Simulation summary

Calculations on triclinic ZnSnGePAs in P1, #1 with r2SCAN+rVV10 yield a calculated min. direct gap of 0.436 eV.
With LDA, we obtain for Cl in Pbca an average electron effective mass of 1.11 m₀.
With MGGAC, we obtain for trigonal CdAg2C2O6 in P-3, #147 a calculated min. direct gap of 2.932 eV.
With SevenNet-l3i5 (machine-learned potential), we obtain for MnCoPtAl in F-43m (+1% biaxial strain in the (110) plane) a volume per atom of 13.4 Å³/atom.
Calculations on MgPbSn2Te4 in Imma (Imma order with 46% unlike pairs) with r²SCAN yield a ρ_calc of 6.419 g/cm3, a mean nearest-neighbour distance of 3.114 Å, a unit-cell edge length a of 8.947 Å, a unit cell dimension b of 8.959 Å and a cell parameter along the c axis of 12.64 Å.
In the lab, La2CuO4 (Cmce) shows a = 5.352, b = 13.157, c = 5.4 Å (diffraction, on the paper's own axes). In the lab, unstrained La2CuO4 (Cmce) shows a density of 7.03 g/cm³ (single crystal, annealed in N2). Calculations on orthorhombic La2CuO4 in Cmce, #64 ((001) plane strained biaxially by +1%) with r²SCAN yield a unit-cell edge length a of 5.364 Å, a unit cell dimension b of 13.25 Å, a cell parameter along the c axis of 5.405 Å, a ρ_calc of 7.006 g/cm3, a mean nearest-neighbour distance of 2.155 Å and a shortest center-to-vertex distance in the O coordination polyhedron of 1.908 Å.
With HSE, we obtain for cubic Pb2InNbO6 in Fm-3m, #225 a calculated VBM–CBM gap of 3.72 eV.
Calculations on Fe2Si in P-3m1 (no spin) with LDA yield a D(E) averaged from about 0.4 eV below to about 0.4 eV above EF of 1.508 states/eV per atom and an energy relative to the ferromagnetically initialized state of 148.8 meV per Fe atom.
In the lab, CF4 (C2/c) shows a volume of 13.28 Å³/atom (diffraction). With rVV10, we obtain for alpha-CF4 a volume per atom of 12.6 Å³/atom.
With revPBE0, we obtain for MgCd3S2Se2 in Fmm2 a calculated VBM–CBM gap of 2.97 eV.
Calculations on Ag5F4I in I4/m with HSE yield a calculated min. direct gap of 2.077 eV and a median energy of optical excitations of 6.830 eV.
Experimentally, AgBiTe2 (P-3m1) has a volume of 29.89 Å³/atom (diffraction). With r²SCAN, we obtain for AgBiTe2 in P4/mmm a volume per atom of 29.9 Å³/atom.
Calculations on rock-salt YS in Fm-3m with GGA-PBEsol yield a formation energy per atom of -2.17 eV atom⁻¹.
Calculations on PbCd2SSe2 in Imm2 with vdW-DF2 yield a formation energy per atom of -0.66 eV atom⁻¹.
Calculations on orthorhombic HfTi2N2 in Immm, #71 with r2SCAN+SOC yield a formation energy per atom of -1.68 eV atom⁻¹.
With GGA-PBEsol, we obtain for tetragonal Rh2Pd2SbAs in P4mm, #99 (uniaxial strain ∥ [110]: +1%) a volume per atom of 16.3 Å³/atom.
With HSE, we obtain for tetragonal Ag7Cu in P4/mmm, #123 ((110) plane strained biaxially by +2%) a D(E) averaged from about 0.2 eV below to about 0.2 eV above EF of 0.232 states/eV per atom.
Calculations on tetragonal Na2CaSiSe4 in I-42m, #121 with HSE yield a calculated min. direct gap of 3.477 eV.
With PET-OMat-S (machine-learned potential), we obtain for rhombohedral Ga2Al3BN6 in R3, #146 a volume per atom of 10.1 Å³/atom.
With GGA-PBEsol, we obtain for rhombohedral HgCdSTe in R3m, #160 a formation energy per atom of -0.28 eV atom⁻¹.
With GGA-PBEsol, we obtain for triclinic CuSiF6 in P-1, #2 (at the lattice parameters of CuGeF6) (remark: doubtful: the gap is so narrow that the bands may be inverted) an average electron effective mass of 7.47 m₀.
With GGA-PBEsol, we obtain for trigonal RbAgSiCl6 in P312, #149 (P = 1 GPa) a threshold energy for strong absorption (10 per micrometer) of 4.937 eV, a reflectance (589 nm) of 9.468 %, a RI at 589 nm of 1.889, an imaginary refractive index (589 nm) of 0.000, a RI at 193 nm of 2.292 and an imaginary refractive index (193 nm) of 0.234.
With AM05, we obtain for tetragonal SrCaCd2O4 in I4/mmm, #139 (remark: doubtful: it includes the strain energy of another functional's geometry) a formation energy per atom of -1.76 eV atom⁻¹.
Calculations on AgHS in Pmc21 with HSE yield a calculated min. direct gap of 2.397 eV and an orientationally averaged effective hole mass (harmonic average) of 0.658 m₀.